DFT results

1. monoclinic KAlSeS (#5): PBEsol+D3(BJ) volume per atom 25.7 Å3/atom
2. monoclinic Ag₂ZnSiO₄ (#7): SevenNet-0 (machine-learned potential) volume per atom 13.6 Å3/atom [expt.: volume 12.98 Å³/atom (diffraction)]
3. monoclinic hafnium selenide (HfSe₂) (#12): r²SCAN+D3(BJ) volume per atom 25.3 Å3/atom
4. orthorhombic strontium gold tin sulfide (SrAu₂SnS₄) (#23): AM05 volume per atom 25.1 Å3/atom
5. tetragonal LiMgRh₈Zn₂Ga₄ (#139): PBEsol volume per atom 13.2 Å3/atom
6. ZrTi4Pt (Cmmm): EAM (force field) (remark: doubtful: it relaxed to a cell whose proportions differ from the given one's by over 8%) volume per atom 18.3 Å3/atom
7. Ni3AgCu2Al8 (Pm): PBEsol volume per atom 13.6 Å3/atom
8. orthorhombic Ba-Zn-Bi compound Ba₂ZnBi₂ (#36): PBEsol volume per atom 36.9 Å3/atom [expt.: Ba2ZnBi2 (Ibam): volume 36.96 Å³/atom (200 K, diffraction)]
9. trigonal uranium copper arsenide (UCu₂As₂) (#164): PBEsol volume per atom 17.9 Å3/atom
10. monoclinic YHOSe (#11): PBEsol volume per atom 16.2 Å3/atom
11. monoclinic CaGe₄O₉ (#5): rigid-ion Morse (force field) volume per atom 12.8 Å3/atom
12. tetragonal Ni-Au-Cu compound NiAu₄Cu₅ (#123): r²SCAN+rVV10 volume per atom 13.6 Å3/atom
13. monoclinic ordered HfMo₀.₅W₀.₅O₅ (#6): LDA volume per atom 12.4 Å3/atom
14. trigonal ordered ZnGeTe₀.₂₅Se₀.₇₅ (#156): LDA volume per atom 19.4 Å3/atom
15. monoclinic ordered Cd₀.₇₅Hg₀.₂₅S₀.₇₅Se₀.₂₅ (#8): HSE06 volume per atom 26.5 Å3/atom
16. orthorhombic ordered Na₀.₇₅Li₀.₂₅O (#38): MACE-MPA-0 (machine-learned potential) volume per atom 14.1 Å3/atom
17. triclinic CuInSnTe₂Se₂ (#1): PBEsol volume per atom 28.7 Å3/atom
18. rhombohedral tin titanium telluride (Sn₃TiTe₈) (#166): r²SCAN+D3(BJ) volume per atom 31.1 Å3/atom
19. monoclinic ordered Ta₁.₅Nb₀.₅O₅ (#6): MACE-MPA-0 (machine-learned potential) volume per atom 17.5 Å3/atom
20. rhombohedral ordered Sn₀.₄Ge₀.₆Se₀.₂Te₀.₈ (#160): PBEsol volume per atom 27.2 Å3/atom
21. tetragonal ordered MnAl₀.₇₅Ga₀.₂₅Ge (#107): HSE06 (remark: doubtful) volume per atom 16.8 Å3/atom
22. hexagonal scandium gallium oxide (ScGaO₃) (#185): PBEsol volume per atom 10.9 Å3/atom
23. Y2Ga4ScAlN8 (Amm2): HSE06 volume per atom 13.1 Å3/atom
24. tetragonal ordered CdSn₀.₅Si₀.₅As₂ (#82): HSE06 volume per atom 26.1 Å3/atom
25. AlSeCl (P3m1): rev-vdW-DF2 volume per atom 25.9 Å3/atom
26. Sn3Si2CGe4 (C2): PBEsol volume per atom 22.1 Å3/atom
27. hexagonal Y-Cu-In compound Y₃Cu₂In₃ (#189): PET-OMat-S (machine-learned potential) volume per atom 23.1 Å3/atom
28. monoclinic Ag₂InGaGeO₆ (#5): WC volume per atom 13.6 Å3/atom
29. Y4Hf2As5P (Cm): PBEsol volume per atom 21.7 Å3/atom
30. cubic V-Ga-Ni compound V₆GaNi (#200): r2SCAN volume per atom 13.0 Å3/atom
31. triclinic CsRbHg₃Sn₂S₈ (#1): HISS+SOC volume per atom 30.8 Å3/atom
32. trigonal SrAl₂Ge₂O₈ (#147): PBEsol volume per atom 14.6 Å3/atom